Calculated properties

Sr2AlNbO6 in No. 225, +3% biaxial strain in the (111) plane, other dimensions held by LDA -> computed band gap 2.88 eV
stannite Cu2HgGeTe4 by HISS -> computed band gap 0.76 eV
BaGa2SiIn in No. 42 by r2SCAN -> computed band gap 0.00 eV
WHfMo2S8 in P-6m2 by r2SCAN -> computed band gap 0.00 eV
Ti4C3 in I4/mmm by r2SCAN -> computed band gap 0.00 eV
Li2ScGaSe4 in No. 82 by HSE06 -> computed band gap 3.23 eV
AgAuBr2Cl2 in No. 2, -1.5% biaxial strain in the (001) plane by HSE03 -> computed band gap 1.21 eV
Zr2In in P63/mmc by vdW-DF-C09 -> computed band gap 0.00 eV
BaZn2AgSi in No. 107 by HSE06 -> computed band gap 0.00 eV
SnNI in No. 129, on the lattice of CeNI by rVV10+SOC -> computed band gap 0.00 eV
Si5C in P3m1, +1.6% biaxial strain in the (0001) plane by r2SCAN+rVV10 -> computed band gap 0.00 eV
SnWS4 in No. 160 by r2SCAN+D3(BJ) (remark: doubtful: the gap is so narrow that the bands may be crossed or inverted) -> computed band gap 0.11 eV
Sc2CuSn in No. 123 by HSE06 -> computed band gap 0.00 eV
Cd5OSe4 in No. 119, on the lattice of Cd5OS4 by RS-DDH -> computed band gap 1.39 eV
trigonal AgC2N3 in No. 152 by PBEsol -> computed band gap 2.93 eV
Al3GaInN5 in No. 44 by r2SCAN+SOC -> computed band gap 2.80 eV
BaSr2Ga in P4/mmm by LDA -> computed band gap 0.00 eV
WSTe in F-43m by HSE12 -> computed band gap 0.00 eV
HfCuZn4 in No. 191, on the lattice of HfPdZn4 by HSE06 -> computed band gap 0.00 eV
orthorhombic AgCNS by M05-2X -> computed band gap 6.10 eV; vs measured: AgCNS (C2/c): band gap = 3.4 eV (powder, nanostructure, diffuse reflectance)
SnWSe2Te2 in No. 156 by HISS -> computed band gap 0.00 eV
Cu2CdSiSeTe3 in Cm, -3% uniaxial strain along [100], other dimensions held by HISS -> computed band gap 1.78 eV
Mg2CdZnO4 in No. 115, -0.5% uniaxial strain along [001] by M06-SX -> computed band gap 3.19 eV
PtPdCo4 in No. 216 by HSE06 -> computed band gap 0.00 eV